Relaxed structures from a DFT study of interstitial W in Nb2O5 (C2/c)

They can include metastable forms and reference structures, such as a clean host or a free molecule. Learned potentials proposed many of the starting structures, and made any amorphous part.

A periodic cell (Nb20O50W, charge +4, atomic moments summing to 1.9 μB), relaxed in r2SCAN with forces of up to 0.52 eV/Å left:
71
Lattice="6.3972 -7.3394 0.0298 -7.8231 -2.4465 5.3619 -4.9713 -7.3394 -5.4214" pbc="T T T"
Nb -0.706 -13.404 -4.163
Nb -3.661 -11.066 -4.201
O -5.392 -6.927 -4.138
Nb -3.62 -6.195 -4.108
O -1.801 -10.166 -3.456
O -1.755 -15.005 -3.444
O 2.041 -11.974 -2.989
O -4.311 -9.528 -3.021
O -0.765 -12.473 -2.559
O -7.197 -10.049 -2.592
O -0.741 -7.643 -2.542
O -3.273 -11.873 -2.076
O 3.113 -9.412 -2.084
O -3.272 -6.996 -2.084
W -1.596 -10.937 -1.653
Nb 2.236 -10.998 -1.49
Nb -4.326 -8.541 -1.49
Nb -4.324 -13.409 -1.354
O -6.079 -12.64 -1.388
Nb -7.843 -8.514 -1.392
O -6.071 -7.781 -1.445
Nb -1.452 -6.132 -1.401
Nb 2.078 -6.099 -1.393
O 0.298 -5.344 -1.415
O 0.275 -10.374 -1.306
O -2.493 -14.315 -0.754
O -8.893 -11.844 -0.767
O -2.423 -9.502 -0.833
O -2.536 -4.542 -0.776
O 3.904 -6.955 -0.721
O -4.979 -10.087 -0.326
O 1.355 -7.638 -0.281
O 1.35 -2.749 -0.305
O -5.007 -14.971 -0.249
O -5.016 -5.196 -0.202
O -7.857 -14.349 0.118
O -1.486 -11.953 0.08
O -1.632 -2.177 0.116
O -7.837 -9.492 0.156
O -1.447 -7.096 0.151
O -3.97 -12.593 0.627
O -10.385 -10.183 0.601
O -3.971 -7.801 0.591
Nb 0.171 -11.127 0.67
O 2.385 -5.263 0.65
O -4.241 -2.852 0.674
Nb -4.991 -11.003 1.244
O -6.766 -11.796 1.311
Nb -8.505 -11.036 1.261
Nb -2.211 -8.545 1.33
O -6.807 -6.86 1.255
Nb -8.66 -6.227 1.288
O -0.469 -4.454 1.274
Nb -2.22 -3.711 1.309
O -0.365 -9.357 1.408
Nb 1.509 -8.347 1.379
Nb -4.981 -6.357 1.385
O -3.181 -10.145 1.934
O -9.634 -7.735 1.941
O -3.246 -5.263 1.962
O -5.703 -9.471 2.394
O -5.749 -4.572 2.412
O 0.582 -7.01 2.467
O -8.583 -5.145 2.764
O -2.188 -7.596 2.854
O -4.705 -6.97 3.334
O -4.714 -2.052 3.36
Nb -2.904 -10.955 3.986
O -1.111 -10.228 4.028
Nb -2.887 -6.002 3.987
Nb -5.72 -3.521 4.103

A periodic cell (Nb20O50W, charge +6), relaxed in r2SCAN with forces of up to 0.15 eV/Å left:
71
Lattice="6.3972 -7.3394 0.0298 -7.8231 -2.4465 5.3619 -4.9713 -7.3394 -5.4214" pbc="T T T"
Nb -0.698 -13.384 -4.18
Nb -3.704 -11.099 -4.232
O -5.385 -6.947 -4.15
Nb -3.652 -6.181 -4.054
O -1.74 -15.018 -3.456
O -1.717 -10.168 -3.435
O -4.275 -9.558 -3.055
O 2.007 -11.969 -2.965
O -0.766 -12.52 -2.551
O -7.21 -10.058 -2.607
O -0.738 -7.627 -2.531
O -3.229 -11.875 -2.054
O 3.1 -9.408 -2.087
O -3.276 -7 -2.093
W -1.627 -10.93 -1.741
Nb 2.209 -10.962 -1.478
Nb -4.318 -8.568 -1.526
O -6.054 -7.787 -1.463
O -6.067 -12.629 -1.393
Nb -7.827 -8.491 -1.433
Nb -1.459 -6.117 -1.392
Nb 2.068 -6.122 -1.391
O 0.3 -5.35 -1.396
Nb -4.344 -13.473 -1.323
O 0.194 -10.449 -1.267
O -2.403 -9.512 -0.859
O -2.468 -14.297 -0.764
O -2.597 -4.547 -0.77
O -8.884 -11.831 -0.734
O 3.902 -6.965 -0.734
O -4.969 -10.097 -0.358
O 1.354 -7.653 -0.306
O 1.345 -2.761 -0.308
O -5.003 -14.982 -0.243
O -5.073 -5.171 -0.094
O -7.835 -14.349 0.108
O -1.478 -11.852 0.072
O -1.656 -2.191 0.117
O -7.812 -9.444 0.156
O -1.467 -7.097 0.152
O -3.957 -7.825 0.545
O -3.956 -12.591 0.607
O -10.39 -10.169 0.628
O 2.087 -10.191 0.684
O 2.394 -5.268 0.654
Nb 0.16 -11.189 0.81
Nb -8.435 -10.951 1.238
Nb -4.961 -10.986 1.227
O -0.5 -4.483 1.243
O -6.74 -11.78 1.333
O -0.337 -9.357 1.334
Nb -2.174 -8.56 1.333
O -6.781 -6.796 1.252
Nb -8.667 -6.228 1.278
Nb -2.245 -3.722 1.296
Nb 1.522 -8.326 1.373
Nb -4.926 -6.464 1.427
O -3.176 -10.138 1.927
O -9.632 -7.718 1.958
O -3.272 -5.283 1.973
O -5.69 -9.426 2.356
O 0.575 -7.005 2.456
O -5.793 -4.579 2.458
O -8.591 -5.128 2.737
O -2.206 -7.597 2.841
O -4.719 -6.948 3.349
O -4.72 -2.053 3.355
Nb -2.902 -10.963 3.993
O -1.099 -10.242 4.006
Nb -2.876 -5.969 3.994
Nb -5.705 -3.483 4.184

A periodic cell (Nb20O50W, charge +3, atomic moments summing to 0.9 μB), relaxed in r2SCAN with forces of up to 0.24 eV/Å left:
71
Lattice="6.3972 -7.3394 0.0298 -7.8231 -2.4465 5.3619 -4.9713 -7.3394 -5.4214" pbc="T T T"
Nb -3.63 -11.069 -4.079
O -5.312 -6.866 -4.093
Nb -3.55 -6.147 -4.114
Nb -0.706 -13.478 -4.031
O -1.747 -15.038 -3.395
O -1.763 -10.175 -3.387
O 2.264 -11.934 -2.902
O -4.282 -9.521 -2.92
O -0.612 -7.622 -2.62
O -0.694 -12.501 -2.503
O -7.117 -10.088 -2.477
O -3.228 -11.864 -2.039
O 3.135 -9.372 -2.014
O -3.237 -6.996 -2.046
Nb -7.88 -8.484 -1.462
Nb -4.255 -13.422 -1.424
O -6.029 -12.672 -1.393
Nb -1.443 -10.952 -1.36
Nb 2.103 -10.907 -1.383
O 0.334 -10.203 -1.425
Nb -4.32 -8.558 -1.372
O -6.084 -7.792 -1.415
O 0.231 -5.345 -1.4
Nb 2.177 -5.976 -1.253
Nb -1.664 -6.085 -1.25
O -8.813 -11.834 -0.774
O -2.434 -14.286 -0.733
O -2.462 -9.408 -0.713
O 3.95 -6.946 -0.677
O -2.497 -4.487 -0.665
O -4.954 -14.957 -0.255
O -4.985 -5.152 -0.278
O -4.99 -10.076 -0.242
O 1.39 -7.606 -0.24
O 1.447 -2.712 -0.18
O -7.826 -14.369 0.166
O -1.353 -11.883 0.216
O -1.433 -7.053 0.239
O -1.434 -2.111 0.218
O -7.726 -9.344 0.289
O -10.312 -10.141 0.609
O -3.964 -7.678 0.646
O -3.965 -2.79 0.646
O -3.957 -12.601 0.653
O 2.449 -5.244 0.726
Nb -8.64 -11.244 1.147
O -6.798 -11.783 1.259
Nb -5.008 -11.08 1.293
O -0.379 -9.337 1.323
Nb -2.17 -8.658 1.333
Nb 1.389 -8.575 1.297
O -6.707 -6.933 1.282
Nb -8.593 -5.966 1.28
Nb -4.842 -6.042 1.287
O -0.41 -4.456 1.291
Nb -2.154 -3.609 1.343
O -9.412 -7.77 1.92
O -3.21 -10.16 1.981
O -3.156 -5.236 1.969
W -7.433 -8.51 2.098
O -5.729 -9.492 2.383
O 0.698 -7.055 2.463
O -5.744 -4.629 2.451
O -2.155 -7.635 2.871
O -8.558 -5.174 2.897
O -4.672 -6.938 3.373
O -4.666 -2.093 3.366
Nb -2.89 -10.93 4.048
O -1.099 -10.216 4.007
Nb -2.798 -6.13 4.007
Nb -5.739 -3.621 3.977

A periodic cell (Nb48O120W, charge +4), relaxed in r2SCAN with forces of up to 0.16 eV/Å left:
169
Lattice="-12.7944 0 -0.0595 -3.5454 7.3394 -10.813 -3.5454 -7.3394 -10.813" pbc="T T T"
O -17.438 -0.395 -21.022
O -7.429 0.466 -20.297
Nb -18.398 0.985 -20.195
O -10.259 -0.419 -19.621
O -12.756 0.281 -19.17
O -15.66 -0.262 -18.815
O -18.184 0.401 -18.291
O -11.75 -2.086 -18.245
Nb -9.949 -1.216 -17.557
O -8.167 -0.462 -17.592
Nb -16.283 1.29 -17.622
Nb -12.725 1.266 -17.641
O -14.523 2.009 -17.625
Nb -6.41 -1.23 -17.537
O -17.372 -2.077 -16.961
O -17.347 2.812 -16.989
O -10.962 0.356 -16.948
O -13.498 -0.267 -16.501
O -7.117 -2.748 -16.426
O -7.065 2.164 -16.445
O -16.324 0.283 -16.097
O -9.915 2.724 -16.071
O -9.93 -2.166 -16.007
O -12.467 -2.793 -15.563
O -12.434 2.081 -15.585
O -6.061 -0.369 -15.538
Nb -13.49 -1.214 -14.954
Nb -13.467 3.619 -14.96
O -8.906 -4.455 -14.873
Nb -10.694 -3.692 -14.86
Nb -7.147 -3.731 -14.877
O -15.262 -1.981 -14.914
Nb -17.032 -1.235 -14.937
O -8.858 0.457 -14.894
Nb -10.643 1.186 -14.898
Nb -7.078 1.188 -14.902
O -15.251 2.885 -14.935
Nb -17.031 3.611 -14.908
O -11.661 4.532 -14.265
O -5.289 -2.817 -14.192
O -11.674 -0.362 -14.243
O -5.271 2.073 -14.211
O -14.226 -4.616 -13.819
O -14.183 0.322 -13.789
O -14.2 5.174 -13.818
O -7.814 -2.165 -13.739
O -7.784 2.722 -13.731
O -17.074 -5.138 -13.355
O -17.032 -0.277 -13.394
O -10.638 2.177 -13.367
O -17.036 4.6 -13.382
O -10.675 -2.724 -13.319
O -13.185 -2.053 -12.912
O -13.155 2.847 -12.892
O -6.785 -4.524 -12.83
O -6.765 0.346 -12.83
O -6.754 5.251 -12.846
Nb -14.021 -3.656 -12.325
W -5.064 -3.6 -12.329
Nb -14.173 1.326 -12.264
Nb -11.331 3.767 -12.26
Nb -14.201 6.126 -12.276
Nb -11.348 -6.146 -12.228
Nb -7.811 -6.112 -12.168
O -9.59 -5.362 -12.184
O -15.959 -2.986 -12.238
Nb -7.832 -1.158 -12.218
Nb -11.384 -1.131 -12.205
O -9.594 -0.431 -12.193
Nb -4.954 1.275 -12.177
O -15.976 2.011 -12.236
Nb -7.765 3.706 -12.199
O -9.554 4.46 -12.209
Nb -4.955 6.145 -12.159
O -12.423 -4.539 -11.557
O -5.94 -2.156 -11.608
O -12.382 0.411 -11.568
O -12.378 5.27 -11.567
O -5.982 2.799 -11.512
O -14.89 -0.23 -11.085
O -14.903 4.609 -11.084
O -8.465 -2.71 -11.04
O -8.508 2.172 -11.026
O -8.521 7.036 -11.026
O -14.978 -5.124 -10.949
O -11.373 -7.075 -10.665
O -5.041 -4.685 -10.669
O -11.516 -2.15 -10.678
O -11.321 2.788 -10.678
O -4.923 0.248 -10.649
O -4.951 5.175 -10.615
Nb -3.402 -3.657 -10.25
O -13.868 2.106 -10.177
O -7.495 -5.276 -10.126
O -14.118 -2.8 -10.136
O -7.464 -0.361 -10.146
O -7.475 4.519 -10.139
Nb -5.738 -6.242 -9.451
O -10.316 -4.382 -9.502
Nb -12.094 -3.694 -9.49
Nb -8.494 -3.704 -9.505
O -3.842 -1.944 -9.455
O -10.275 0.462 -9.5
Nb -8.511 1.247 -9.463
Nb -11.995 1.324 -9.547
O -3.884 2.907 -9.457
Nb -14.9 3.641 -9.537
Nb -5.664 3.635 -9.459
O -10.289 5.301 -9.473
Nb -12.046 6.034 -9.505
Nb -8.51 6.037 -9.492
Nb -5.772 -1.138 -9.442
Nb -14.74 -0.974 -9.45
O -6.642 -2.795 -8.864
O -13.103 4.535 -8.855
O -13.138 -5.239 -8.845
O -13.033 -0.303 -8.845
O -6.687 2.075 -8.809
O -2.941 -4.52 -8.399
O -9.184 -2.15 -8.367
O -2.886 0.344 -8.283
O -9.23 2.744 -8.33
O -2.816 5.197 -8.302
O -5.681 -5.182 -7.966
O -12.104 -2.698 -7.971
O -12.048 2.199 -7.958
O -5.65 -0.277 -7.881
O -5.677 4.593 -7.908
O -8.176 -4.509 -7.475
O -14.593 2.82 -7.463
O -14.588 -2.048 -7.435
O -8.172 0.371 -7.441
Nb -6.38 -3.636 -6.788
O -4.576 -2.905 -6.784
Nb -9.203 -1.186 -6.817
O -10.98 -0.453 -6.781
Nb -12.805 3.72 -6.782
Nb -9.251 3.731 -6.775
O -11.02 4.461 -6.789
Nb -2.794 -3.58 -6.71
Nb -12.767 -1.167 -6.742
Nb -6.423 1.313 -6.74
Nb -2.84 1.328 -6.703
O -4.614 2.021 -6.737
O -7.388 -2.082 -6.135
O -13.805 0.379 -6.127
O -7.43 2.831 -6.107
O -9.915 -2.743 -5.683
O -3.531 -0.27 -5.597
O -9.936 2.156 -5.649
O -12.757 -2.162 -5.231
O -6.391 0.299 -5.223
O -12.803 2.736 -5.247
O -8.897 -0.385 -4.771
O -2.5 -2.813 -4.74
O -2.527 2.09 -4.7
O -5.3 -2.003 -4.084
Nb -7.069 -1.279 -4.116
Nb -3.52 -1.25 -4.064
O -11.725 0.451 -4.093
Nb -9.913 1.133 -4.139
Nb -13.49 1.179 -4.097
O -1.727 -0.351 -3.394
O -8.163 2.084 -3.424
O -4.262 0.279 -2.911
O -7.099 -0.298 -2.553
O -9.638 0.358 -2.073
O -12.427 -0.454 -1.427
O -2.457 0.342 -0.698

A periodic cell (Nb48O120W, charge +2), relaxed in r2SCAN:
169
Lattice="-12.7944 0 -0.0595 -3.5454 7.3394 -10.813 -3.5454 -7.3394 -10.813" pbc="T T T"
O -17.42 -0.363 -20.979
O -7.469 0.46 -20.282
O -10.289 -0.35 -19.642
W -14.595 1.364 -19.534
O -12.815 0.348 -19.275
O -15.537 -0.283 -18.851
O -11.792 -2.055 -18.276
O -18.192 0.317 -18.274
Nb -6.436 -1.268 -17.552
Nb -9.977 -1.178 -17.607
O -8.182 -0.47 -17.597
Nb -16.582 1.238 -17.551
O -14.672 2 -17.622
Nb -12.748 1.339 -17.549
O -17.381 -2.107 -16.956
O -10.96 0.38 -16.949
O -17.392 2.845 -16.925
O -13.513 -0.262 -16.487
O -7.122 -2.757 -16.41
O -7.091 2.176 -16.443
O -9.957 -2.159 -16.065
O -16.341 0.257 -16.053
O -9.928 2.743 -16.025
O -12.478 -2.796 -15.572
O -6.07 -0.365 -15.54
O -12.458 2.104 -15.55
O -8.896 -4.438 -14.874
Nb -10.673 -3.681 -14.906
O -15.274 -1.994 -14.917
Nb -17.071 -1.295 -14.901
Nb -13.501 -1.244 -14.944
O -8.867 0.457 -14.903
Nb -10.646 1.172 -14.901
Nb -7.082 1.192 -14.908
O -15.281 2.915 -14.93
Nb -13.503 3.646 -14.908
Nb -17.057 3.67 -14.897
Nb -7.11 -3.738 -14.849
O -11.688 -0.351 -14.269
O -5.295 -2.824 -14.205
O -5.284 2.1 -14.223
O -11.69 4.544 -14.237
O -14.202 0.295 -13.772
O -14.202 -4.608 -13.748
O -7.799 -2.145 -13.745
O -7.816 2.734 -13.749
O -14.219 5.178 -13.741
O -17.07 -5.182 -13.362
O -10.656 -2.706 -13.373
O -17.057 -0.277 -13.387
O -10.649 2.154 -13.347
O -17.051 4.62 -13.348
O -13.173 -2.068 -12.879
O -6.768 0.394 -12.86
O -13.181 2.825 -12.864
O -6.794 -4.514 -12.83
O -6.789 5.258 -12.833
Nb -11.395 -6.04 -12.262
Nb -7.812 -6.069 -12.185
O -9.617 -5.346 -12.187
Nb -14.197 -3.597 -12.225
Nb -4.977 -3.618 -12.151
O -15.987 -2.891 -12.232
Nb -11.363 -1.148 -12.218
Nb -7.788 -1.134 -12.227
O -9.575 -0.42 -12.233
Nb -14.191 1.263 -12.229
Nb -4.957 1.3 -12.203
O -15.974 2.018 -12.237
Nb -11.356 3.675 -12.228
Nb -7.807 3.699 -12.207
O -9.594 4.436 -12.201
Nb -14.244 6.168 -12.212
Nb -5.008 6.166 -12.146
O -12.378 -4.513 -11.555
O -12.395 0.386 -11.553
O -5.997 -2.064 -11.524
O -6.005 2.816 -11.535
O -12.36 5.303 -11.543
O -14.916 -5.17 -11.073
O -8.516 -2.7 -11.089
O -14.925 -0.264 -11.067
O -8.529 7.058 -11.051
O -8.527 2.169 -11.036
O -14.888 4.617 -11.027
O -11.302 -2.114 -10.679
O -11.387 2.753 -10.657
O -4.972 -4.6 -10.615
O -4.953 0.315 -10.65
O -4.981 5.18 -10.616
O -11.313 -6.888 -10.5
O -13.903 -2.79 -10.182
O -7.49 -0.35 -10.156
O -13.901 2.079 -10.162
O -7.502 4.523 -10.154
O -7.488 -5.219 -10.148
Nb -12.163 5.892 -9.596
Nb -14.944 -6.152 -9.549
Nb -5.71 -6.141 -9.459
O -10.161 -4.44 -9.514
Nb -12.082 -3.591 -9.521
Nb -8.347 -3.566 -9.517
O -3.895 -1.976 -9.47
Nb -14.906 -1.239 -9.526
Nb -5.642 -1.18 -9.501
O -10.307 0.468 -9.504
Nb -12.092 1.187 -9.494
Nb -8.521 1.185 -9.5
O -3.942 2.864 -9.496
Nb -14.976 3.574 -9.521
Nb -5.727 3.628 -9.478
O -10.328 5.349 -9.539
Nb -8.522 6.065 -9.518
O -13.064 -5.327 -8.852
O -13.103 -0.363 -8.85
O -6.654 -2.774 -8.821
O -6.729 2.087 -8.821
O -13.121 4.485 -8.821
O -2.762 -4.613 -8.296
O -9.235 -2.143 -8.342
O -2.837 0.293 -8.3
O -9.243 2.732 -8.335
O -2.852 5.134 -8.302
O -5.695 -5.154 -7.923
O -12.069 -2.729 -7.923
O -5.677 -0.25 -7.939
O -12.096 2.154 -7.948
O -5.712 4.607 -7.941
O -14.599 -2.067 -7.468
O -14.617 2.807 -7.472
O -8.202 -4.481 -7.417
O -8.206 0.366 -7.444
Nb -2.852 -3.587 -6.772
O -4.617 -2.869 -6.777
Nb -12.804 -1.165 -6.787
Nb -9.233 -1.166 -6.79
O -11.014 -0.443 -6.798
Nb -6.415 1.276 -6.761
Nb -2.845 1.26 -6.753
O -4.626 1.995 -6.762
Nb -12.812 3.674 -6.758
Nb -9.246 3.718 -6.803
O -11.036 4.425 -6.802
Nb -6.402 -3.615 -6.741
O -7.426 -2.071 -6.115
O -13.827 0.371 -6.143
O -7.442 2.819 -6.126
O -9.951 -2.716 -5.635
O -3.561 -0.279 -5.601
O -9.959 2.171 -5.63
O -12.8 -2.138 -5.242
O -6.411 0.296 -5.222
O -12.785 2.719 -5.218
O -2.532 -2.799 -4.722
O -8.925 -0.349 -4.738
O -2.527 2.082 -4.703
O -5.346 -1.979 -4.066
Nb -3.558 -1.26 -4.065
Nb -7.128 -1.249 -4.064
O -11.736 0.445 -4.086
Nb -13.527 1.169 -4.078
Nb -9.968 1.191 -4.099
O -1.756 -0.371 -3.387
O -8.138 2.088 -3.398
O -4.267 0.301 -2.913
O -7.126 -0.295 -2.494
O -9.639 0.358 -2.026
O -12.462 -0.44 -1.398
O -2.473 0.379 -0.697

A periodic cell (Nb48O120W), relaxed in r2SCAN with forces of up to 0.11 eV/Å left:
169
Lattice="-12.7944 0 -0.0595 -3.5454 7.3394 -10.813 -3.5454 -7.3394 -10.813" pbc="T T T"
O -17.414 -0.369 -21.02
O -7.441 0.439 -20.253
O -10.272 -0.367 -19.615
O -12.783 0.291 -19.134
O -15.646 -0.262 -18.779
O -18.162 0.373 -18.288
O -11.764 -2.074 -18.245
Nb -9.956 -1.173 -17.574
Nb -6.383 -1.184 -17.572
O -8.169 -0.452 -17.575
Nb -16.361 1.282 -17.613
Nb -12.785 1.273 -17.6
O -14.571 2.001 -17.611
O -17.372 -2.074 -16.958
O -17.377 2.826 -16.972
O -10.974 0.373 -16.93
O -7.092 -2.727 -16.409
O -13.495 -0.27 -16.447
O -7.108 2.188 -16.43
O -16.348 0.296 -16.077
O -9.948 -2.158 -16.039
O -9.947 2.754 -16.032
O -12.473 -2.805 -15.556
O -12.465 2.093 -15.552
O -6.075 -0.346 -15.531
O -8.876 -4.434 -14.88
Nb -10.662 -3.704 -14.88
Nb -7.092 -3.714 -14.873
O -15.276 -1.979 -14.899
Nb -17.056 -1.244 -14.917
Nb -13.49 -1.249 -14.907
O -8.877 0.474 -14.891
Nb -10.669 1.193 -14.881
Nb -7.094 1.2 -14.891
O -15.275 2.901 -14.902
Nb -17.045 3.635 -14.915
Nb -13.489 3.64 -14.892
O -5.284 -2.793 -14.208
O -11.68 -0.354 -14.235
O -5.294 2.099 -14.213
O -11.677 4.527 -14.238
O -14.221 -4.594 -13.873
O -14.21 0.29 -13.755
O -7.82 -2.16 -13.736
O -7.809 2.741 -13.721
O -14.19 5.171 -13.728
O -17.027 -5.147 -13.352
O -17.063 -0.264 -13.378
O -17.061 4.618 -13.382
O -10.653 -2.727 -13.34
O -10.652 2.165 -13.341
O -13.143 -2.055 -12.893
O -6.777 -4.522 -12.818
O -6.791 0.373 -12.837
O -13.18 2.795 -12.847
O -6.784 5.273 -12.825
Nb -14.052 -3.686 -12.294
Nb -11.332 -6.112 -12.213
Nb -7.777 -6.05 -12.162
O -9.565 -5.34 -12.185
Nb -4.947 -3.566 -12.199
O -15.887 -2.809 -12.217
Nb -11.376 -1.169 -12.186
Nb -7.805 -1.178 -12.206
O -9.595 -0.452 -12.19
Nb -14.212 1.241 -12.197
Nb -4.989 1.283 -12.165
O -15.992 1.987 -12.2
Nb -11.388 3.702 -12.176
Nb -7.812 3.725 -12.184
O -9.596 4.438 -12.185
Nb -14.195 6.19 -12.197
Nb -4.977 6.164 -12.152
O -12.333 -4.531 -11.582
O -12.394 5.254 -11.551
O -6.012 -2.067 -11.533
O -12.394 0.37 -11.536
O -6.011 2.822 -11.512
O -14.922 -5.257 -11.229
O -14.91 -0.324 -11.066
O -8.531 -2.721 -11.03
O -8.535 2.18 -11.023
O -14.922 4.616 -11.05
O -8.511 7.071 -11.011
O -11.348 -7.053 -10.661
O -11.425 -2.162 -10.641
O -5 0.312 -10.617
O -11.376 2.73 -10.637
O -4.976 5.18 -10.62
O -4.913 -4.582 -10.489
W -15.877 -3.65 -10.273
O -13.906 2.073 -10.153
O -7.463 -5.241 -10.13
O -13.908 -2.95 -10.143
O -7.551 -0.346 -10.143
O -7.504 4.536 -10.133
Nb -14.932 -6.136 -9.464
O -10.275 -4.457 -9.483
Nb -12.043 -3.708 -9.465
Nb -8.501 -3.696 -9.491
O -4.077 -2.029 -9.508
Nb -14.945 -1.245 -9.478
Nb -5.817 -1.165 -9.451
O -10.315 0.463 -9.481
Nb -12.112 1.179 -9.48
Nb -8.558 1.232 -9.469
O -3.918 2.912 -9.453
Nb -14.922 3.633 -9.521
Nb -5.703 3.635 -9.459
O -10.322 5.364 -9.498
Nb -12.128 6.093 -9.5
Nb -8.542 6.073 -9.486
Nb -5.696 -6.175 -9.433
O -13.124 -5.241 -8.858
O -6.739 -2.787 -8.803
O -13.099 -0.373 -8.831
O -6.722 2.091 -8.809
O -13.12 4.529 -8.839
O -2.877 -4.552 -8.307
O -9.249 -2.163 -8.327
O -2.914 0.283 -8.278
O -9.25 2.756 -8.329
O -2.845 5.175 -8.293
O -5.682 -5.184 -7.892
O -12.072 -2.724 -7.935
O -5.679 -0.247 -7.889
O -12.088 2.166 -7.944
O -5.697 4.618 -7.923
O -14.612 2.813 -7.466
O -8.206 -4.52 -7.432
O -14.608 -2.042 -7.437
O -8.211 0.37 -7.439
Nb -6.422 -3.636 -6.771
O -4.631 -2.86 -6.781
Nb -12.788 -1.151 -6.787
Nb -9.225 -1.176 -6.792
O -11.005 -0.434 -6.778
Nb -2.843 1.274 -6.756
Nb -12.814 3.715 -6.798
Nb -9.244 3.734 -6.775
O -11.027 4.448 -6.779
Nb -2.855 -3.527 -6.671
Nb -6.408 1.294 -6.748
O -4.625 2.02 -6.731
O -7.425 -2.074 -6.123
O -13.828 0.374 -6.138
O -7.435 2.831 -6.117
O -9.938 2.145 -5.669
O -9.948 -2.718 -5.618
O -3.557 -0.266 -5.581
O -12.801 -2.155 -5.258
O -12.805 2.736 -5.256
O -6.405 0.293 -5.224
O -2.535 -2.797 -4.716
O -8.91 -0.371 -4.747
O -2.519 2.086 -4.693
O -5.325 -1.987 -4.076
Nb -7.119 -1.278 -4.088
O -11.736 0.447 -4.112
Nb -13.506 1.202 -4.083
Nb -9.946 1.179 -4.12
Nb -3.558 -1.222 -4.033
O -1.738 -0.343 -3.381
O -8.131 2.085 -3.442
O -4.262 0.296 -2.893
O -7.088 -0.292 -2.545
O -9.625 0.378 -2.07
O -12.446 -0.456 -1.415
O -2.428 0.388 -0.68
